Calculated properties

[DFT (PBE)] TiSi (R3̄m): density of states within about 0.2 eV of the Fermi level = 0.835 states/eV per atom, mean Fermi velocity = 3.950 10⁵ m/s
[revPBE] LiNbO₃ (P4mm), applied [001]–[110] shear of +3.38% (remark: doubtful: it relaxed to a cell whose proportions differ from the given one's by over 8%): computed band gap = 2.15 eV; vs experiment: unstrained LiNbO3 (R3c): optical gap 3.78 eV (single crystal, indirect, non-reduced crystal, optical absorption)
[PET-MAD-S 1.6 (machine-learned potential)] ordered Sn₀.₅Ge₀.₅O₂ (Cmmm), -1.5% strain applied along the [010] axis: energy relative to the unstrained cell = 3.425 meV/atom, uniaxial stress, positive in tension = -6.938 GPa
[PET-OMat-S (machine-learned potential)] GdCuSn (P63mc): volume = 22.2 Å³/atom
[DFT (PBE)] BaScIr6Si4 (P6/mmm) (remark: doubtful): density of states within about 0.4 eV of the Fermi level = 0.333 states/eV per atom
[DFT (PBE)] BaTaAu₄Al₄ (P4mm): energy of formation = -0.27 eV/atom
[DFT (PBEsol)] SnGeSi₄ (Imm2): lattice constant a = 3.992 Å, lattice constant b = 3.998 Å, lattice constant c = 16.98 Å, density = 3.721 g/cm³, mean distance to the nearest neighbour = 2.421 Å
[DFT (PBEsol)] Mg₂SiO₄ (Fd3̄m), -1.6% strain applied along the [110] axis (remark: without LO-TO splitting): top optical phonon = 821 cm-1; vs experiment: unstrained Mg2SiO4 (Fd-3m): highest zone-centre phonon 834 cm⁻¹ (Raman)
[SevenNet-0 (machine-learned potential)] WTaCN (Pm), +3% (001) biaxial strain: energy relative to the unstrained cell = 24.80 meV/atom, mean in-plane stress, positive in tension = 8.307 GPa
[r2SCAN meta-GGA] B₂NP (R3m): volume = 8.8 Å³/atom
[HSE03] Al₂B₂N₃P (P6̄m2): computed band gap = 1.16 eV
[vdW-DF-C09] B2 CdAg: volume = 18.1 Å³/atom; vs experiment: volume 18.46 Å³/atom (diffraction)
[r2SCAN+D3(BJ)] ordered Sc₀.₅In₀.₅N (Pmn2₁), +0.8% strain applied along the [001] axis (remark: without LO-TO splitting): top optical phonon = 633 cm-1
[rev-vdW-DF2] PbSnCl₄ (R3̄m): bulk modulus = 19 GPa
[PW91] L12 Fe₃Ge: computed band gap = 0.00 eV
[EAM (force field)] Co₄Pt₃Pd (Pmmm), pressure: 8 GPa: volume = 12.5 Å³/atom